[r²SCAN] Cs3Cu2I (space group P4/mmm): volume per atom = 43.6 Å^3/atom
[HSE] Hf2BAs (space group Cmcm): calculated band gap Eg = 0.00 eV
[MVS] Au: mean density of states in a window of roughly ±0.2 eV centred on EF = 0.258 states/eV per atom, mean carrier speed at the Fermi energy = 14.83 10⁵ m/s
[CHGNet 0.3.0 (machine-learned potential)] Mg3HgN2O (space group P4/mmm) (remark: without LO-TO splitting): maximum zone-center phonon frequency (no LO-TO splitting) = 564 cm^-1
[HISS] NbCo6Al5 (space group Cmmm): magnetic moment per atom = 0.60 μB/atom
[CAM-B3LYP] Ag2ZnCl4 (space group Aem2): calculated band gap Eg = 6.10 eV
[LDA] Nb2Rh2TlSb (space group I-42d): me* = 0.25 m0
[GGA-PBEsol] TiNbGe2Si2 (space group C2), -2.4% axial strain in the [010] direction: mean density of states in a window of roughly ±0.2 eV centred on EF = 0.274 states/eV per atom, strain energy = 8.488 meV per atom, σ (uniaxial, tension positive) = -7.577 GPa
[PBEsol+D3(BJ)] α-tetrathiafulvalene (C6H4S4) (remark: doubtful: it includes the strain energy of another functional's geometry): formation energy = 0.16 eV/atom; vs experiment: formation enthalpy = 290.8 kJ/mol (from the enthalpy of combustion)
[r²SCAN+SOC] Ta2WMo6 (space group C2/m), +2% axial strain in the [001] direction: mean density of states in a window of roughly ±0.2 eV centred on EF = 0.453 states/eV per atom
[PET-OMat-S (machine-learned potential)] HgCdSeTe (space group Pmm2), ordered Pmm2 structure with 67% unlike-atom pairs: volume per atom = 33.5 Å^3/atom
[G0W0+BSE] Ba6TiO8 (space group Fm-3m): index of refraction n at a wavelength of 589 nm accounting for electron-hole attraction = 2.071